{"compound": "MoIr2", "system": "(001)-oriented film, ~11 Å thick ({0001} of the parent hexagonal lattice), outermost Ir replaced by Rh", "method": "HSE", "calculated bandgap [eV]": 0.00}
{"compound": "monoclinic La6GeTe5", "space_group": "C2/m", "method": "r²SCAN+rVV10", "remark": "doubtful: it includes the strain energy of another functional's geometry", "E_form [eV/atom]": -1.76}
{"compound": "(11-20) trigonal SrCu2Se2 surface", "space_group": "P-3m1", "system": "4.1 Å thick film", "method": "HISS", "calculated bandgap [eV]": 2.47}
{"compound": "tetragonal Ti3RuZn2", "space_group": "P4/mmm", "method": "WC", "remark": "doubtful: it includes the strain energy of another functional's geometry", "E_form [eV/atom]": -0.39}
{"compound": "tetragonal HfCoAl5", "space_group": "P4/mmm", "system": "neutral vacant Al site (Va(Al)) (11-fold site), 28-atom host supercell", "method": "GGA-PBEsol", "mean density of states in a window of roughly ±0.4 eV centred on E_F [states/eV per atom]": 0.357}
{"compound": "(10-10) trigonal PtPd3Te8 surface", "space_group": "P-3m1", "system": "3.5 Å thick film", "method": "r²SCAN", "electron affinity χ [eV]": 4.51}
{"compound": "(100) orthorhombic LaMn2SiN surface", "space_group": "Cmcm", "system": "7.6 Å thick film", "method": "r²SCAN", "remark": "not the ground state; doubtful", "WF [eV]": 3.56}
{"compound": "monoclinic Sr3V2O8 (strontium orthovanadate)", "space_group": "C2", "system": "(100) face, 4.4 Å thick film", "method": "HSE", "calculated E_g^dir [eV]": 4.995, "measured": "bulk Sr3V2O8 (R-3m): optical gap 3.75 eV (powder, diffuse reflectance edge)"}
{"compound": "Zr2NbSe6", "system": "As substituting for Se (next to 1 Nb and 2 Zr) in a sheet, 1 in 18", "method": "MS0", "remark": "doubtful", "mean density of states in a window of roughly ±0.4 eV centred on E_F [states/eV per atom]": 0.332}
{"compound": "(010) monoclinic GaAl4P4As surface", "space_group": "Cm", "system": "7.8 Å thick film", "method": "PBEsol+D3", "ionization energy [eV]": 5.62}
{"compound": "(100) tetragonal PdCuGa surface", "space_group": "I4mm", "system": "4.6 Å thick film", "method": "GGA-PBEsol", "specific surface energy [J/m^2]": 1.60}
{"compound": "wurtzite GaAs", "space_group": "P63mc", "method": "r²SCAN", "a-axis lattice constant [Å]": 3.995, "unit cell dimension c [Å]": 6.591, "crystallographic density D_x [g cm⁻³]": 5.274, "mean nearest-neighbour distance [Å]": 2.452, "mean bond length at the As site for 4-fold coordination [Å]": 2.455, "measured": "a = 3.989, c = 6.564 Å (powder); GaAs (F-43m): density 5.3169 g/cm³ (single crystal, 298 K)"}
{"compound": "rhombohedral YAgAl4Ge2", "space_group": "R-3m", "method": "GGA-PBEsol", "E_form [eV/atom]": -0.30}
{"compound": "trigonal AgCu3Al6", "space_group": "P3m1", "system": "Al-site Si (Si(Al)) (site 2 of 6), 1 in every 18 substituted", "method": "DFT-LDA", "mean density of states in a window of roughly ±0.4 eV centred on E_F [states/eV per atom]": 0.297}
{"compound": "PdNiAuIn2", "space_group": "P3m1", "method": "HSE", "remark": "doubtful: it includes the strain energy of another functional's geometry", "E_form [eV/atom]": -0.37}
{"compound": "(010) monoclinic K2HgTe2 surface", "space_group": "C2/m", "system": "10.6 Å thick film", "method": "HSE", "electron affinity χ [eV]": 2.59}